Simulation summary

In the lab, unstrained BaO2 (I4/mmm) shows a volume of 16.33 Å³/atom (diffraction). Calculations on tetragonal BaO2 in I4/mmm, tetragonal (-2.4% equibiaxial strain in (001)) with DFT (PBE) yield a volume per atom of 16.7 Å³/atom.
With DFT (PBEsol), we obtain for rhombohedral B6TiV2 in R-3m, rhombohedral an isotropic aggregate VP of 11.26 km s⁻¹, a S-wave velocity of the polycrystalline material of 7.229 km s⁻¹ and a ΘD (elastic) of 1188 K.
Calculations on Ga2AlP3 in I-4m2 with DFT (PBEsol) yield a wavenumber of the lowest-lying optical phonon at the Brillouin zone centre (negative if imaginary) of 95.58 1/cm, a lattice thermal conductivity at 300 K, averaged over x, y and z of 44.88 W/(m K), a κ_lat ⊥ c at 300 K of 48.16 W/(m K) and an average lattice thermal conductivity of the isotopically pure crystal at 300 K of 46.08 W/(m K).
With MACE-MPA-0 (machine-learned potential), we obtain for B2 YZn (-3% axial strain in the [001] direction) a wavenumber of the lowest-lying optical phonon at the Brillouin zone centre (negative if imaginary) of 132.4 1/cm.